ordered PdGe₀.₅Si₀.₅ [Pmn2₁], (100) slab, 5.2 Å thick film by revPBE → workfunction 4.31 eV
LaRh₂B₂C [I4/mmm], (100) slab, 3.9 Å thick film by DFT (PBEsol) → workfunction 3.84 eV
ordered Ta₀.₅Nb₀.₅As₀.₅P₀.₅ [Imm2], (010) slab, 5.1 Å thick film by rev-vdW-DF2 → workfunction 4.67 eV
Fe₅PtNi₄ [Pmmm], (110) slab, 6.3 Å thick film by r2SCAN meta-GGA → workfunction 4.88 eV
ruthenium, (10-10) slab, 9.4 Å thick film by DFT (PBE) → workfunction 4.75 eV [experiment: work function 4.6 eV (single crystal, (10-10) face, recommended from several methods)]
ScNbC₂ [R-3m], (11-20) slab, 7.9 Å thick film by DFT (PBEsol) → workfunction 3.82 eV
LiC₆ [P6/mmm], (10-10) slab, 3.7 Å thick film by DFT (PBEsol) → workfunction 6.24 eV
zirconium monosilicide, (010)-oriented film, ca. 8 Å thick by WC → workfunction 3.58 eV
2H-tantalum disulfide [P6₃/mmc], 2D form, 1-layer by r2SCAN meta-GGA → workfunction 6.03 eV [experiment: TaS2 (P63/mmc): work function 5.6 eV]
hafnium pentatelluride [Cmcm], 2D form, 2L by DFT-LDA → workfunction 4.66 eV
TiGeSi [C2/c], (001) slab, 6.5 Å thick film by DFT (PBE) → workfunction 3.94 eV
MgPb2 [P-6m2], (11-20) surface, 6.9 Å film by DFT (PBEsol) → workfunction 3.57 eV
NbMo2, (10-10) film, about 12 Å thick ({211} on the underlying cubic axes), with W for the outermost Mo by DFT-LDA → workfunction 3.95 eV
CrCS [Pmn2₁], (100) slab, 7.2 Å thick film by DFT (PBEsol) (remark: doubtful) → workfunction 4.88 eV
SrPd₂As₂ [I4/mmm], (100) slab, 8.7 Å thick film by r2SCAN meta-GGA → workfunction 3.90 eV
half-Heusler ScAuSn [F-43m], (110) slab, 16.1 Å thick film by LAK → workfunction 4.09 eV